Computed values

1. AgAl2Cu2 in P4/m: LDA volume per atom 13.3 Å3/atom
2. Ta3In in P4/mmm: PET-OMat-S (machine-learned potential) volume per atom 19.0 Å3/atom
3. Ta3Cr in P4/mmm: r2SCAN volume per atom 16.4 Å3/atom
4. Ti6PtGe2 in P-62m: r2SCAN volume per atom 16.4 Å3/atom
5. SrAuSn2 in Cmcm: r2SCAN volume per atom 27.7 Å3/atom
6. Ga2SiS in I-42d: r²SCAN+D3(BJ)-ATM volume per atom 21.3 Å3/atom
7. Nb5Rh in P2/m: GAM volume per atom 17.5 Å3/atom
8. Sc2BiO2 in I4/mmm: HSE06 volume per atom 17.1 Å3/atom
9. ordered Ag2Te1.5Se0.5S in Cm: SG4 volume per atom 24.8 Å3/atom
10. LaPtNi3Pd in Imma: PBEsol volume per atom 15.4 Å3/atom
11. vanadium dioxide in I4/m: SevenNet-l3i5 (machine-learned potential) (remark: doubtful: it relaxed to a cell whose proportions differ from the given one's by over 8%) volume per atom 12.6 Å3/atom; vs measured: VO2 (P21/c): volume 9.84 Å³/atom (diffraction)
12. RbPtF6 in R-3m: PBEsol volume per atom 16.4 Å3/atom